formula  symmetry  system  method  remark  result  experiment
tetragonal SrRuO3  I4/mcm  Sr-site Zr, sublattice concentration 1/8  DFT (r2SCAN)  -  lattice constant a 5.485 Å; lattice constant c 7.967 Å; mean distance from the doped site to its 12 nearest neighbours 2.582 Å; change in volume per atom -1.210 %  -
rhombohedral BiAlO3  R3c  Y substituting for Bi, 25% Y  hybrid DFT (HSE06)  -  lattice constant a 5.327 Å; lattice constant c 13.15 Å; mean distance from the doped site to its 6 nearest neighbours 2.336 Å; change in volume per atom -3.122 %  -
ordered Hf0.8Ti0.2C  I4/m  Ti-site Ta, sublattice concentration 1/4  DFT (r2SCAN)  -  lattice constant a 7.257 Å; lattice constant c 4.591 Å; mean distance from the doped site to its 6 nearest neighbours 2.264 Å; change in volume per atom 0.231 %  -
InSn2Br5  Fmmm  Pb substituting for In, 1 in 4  DFT (r2SCAN)  -  lattice constant a 11.79 Å; lattice constant b 11.86 Å; lattice constant c 14.53 Å; mean distance from the doped site to its 10 nearest neighbours 3.411 Å; change in volume per atom -0.985 %  -
Nb5Ir7  Pmm2  Ir-site Ag (site 5 of 5), sublattice concentration 1/14  DFT (r2SCAN)  -  lattice constant a 2.832 Å; lattice constant b 13.72 Å; lattice constant c 4.841 Å; mean distance from the doped site to its 12 nearest neighbours 2.819 Å; change in volume per atom 0.660 %  -
Y3Sc4InN8  P-4m2  -  DFT (r2SCAN)  -  lattice constant a 4.694 Å; lattice constant c 9.313 Å  -
ScPdP  Pnma  -  DFT (r2SCAN)  -  lattice constant a 6.583 Å; lattice constant b 3.827 Å; lattice constant c 7.512 Å; density 6.400 g/cm³; mean distance to the nearest neighbour 2.519 Å; shortest distance between two atoms 2.438 Å  -
TaMo3Se7Te  P1  Se-site As (site 1 of 7), sublattice concentration 1/14  r2SCAN+D3(BJ)  -  lattice constant a 3.387 Å; lattice constant b 5.859 Å; lattice constant c 13.31 Å; mean distance from the doped site to its 3 nearest neighbours 2.505 Å; change in volume per atom -0.582 %  -
YbBr2  Pbcn  Lu substituting for Yb, 1 in 8  DFT (r2SCAN)  doubtful  lattice constant a 6.538 Å; lattice constant b 8.146 Å; lattice constant c 7.237 Å; mean distance from the doped site to its 6 nearest neighbours 2.801 Å; change in volume per atom -1.588 %  -
ordered Sn0.5Ge0.5Se  P3m1  Ge-site Li (site 2 of 3), sublattice concentration 1/9  DFT (r2SCAN)  -  lattice constant a 4.051 Å; lattice constant c 21.38 Å; mean distance from the doped site to its 6 nearest neighbours 2.910 Å; change in volume per atom -1.804 %  -
NaFeGe2O6  C2/c  -  DFT (r2SCAN)  not the ground state  lattice constant a 10.06 Å; lattice constant b 8.897 Å; lattice constant c 5.517 Å  a = 10.009, b = 8.912, c = 5.509 Å (150 K, powder diffraction, on the paper's own axes)
orthorhombic CaZrO3  Pnma  Ca-site Ta, x_Ta = 12.5%  hybrid DFT (HSE06)  -  lattice constant a 5.756 Å; lattice constant b 8.035 Å; lattice constant c 5.528 Å; change in volume per atom -0.488 %  -
HfSi2O6  C2/c  -  hybrid DFT (HSE06)  -  lattice constant a 9.879 Å; lattice constant b 9.148 Å; lattice constant c 5.383 Å  -
In2Si2O7  C2/m  In-site Au, sublattice concentration 1/6  hybrid DFT (HSE06)  -  lattice constant a 6.748 Å; lattice constant b 8.636 Å; lattice constant c 4.694 Å; mean distance from the doped site to its 6 nearest neighbours 2.243 Å; change in volume per atom 0.467 %  -
Ti4Co  I4/m  -  DFT (r2SCAN)  -  lattice constant a 7.082 Å; lattice constant c 3.050 Å; density 5.436 g/cm³; mean distance to the nearest neighbour 2.570 Å; shortest distance between two atoms 2.570 Å  -
Ca6Pt2Au  P-31m  -  DFT (r2SCAN)  -  lattice constant a 7.081 Å; lattice constant c 6.733 Å; density 4.700 g/cm³; mean distance to the nearest neighbour 2.857 Å; mean distance from Pt to its 6 nearest neighbours 2.842 Å  -